How well do first-principles methods describe RbNd2CuS4 (Cmcm)?

Volume
- calculated, DFT (PBE): 25.61 Å³/atom
- calculated, r2SCAN meta-GGA: 25.31 Å³/atom
- calculated, r2SCAN+rVV10: 24.95 Å³/atom
- measured: 24.82 Å³/atom (diffraction)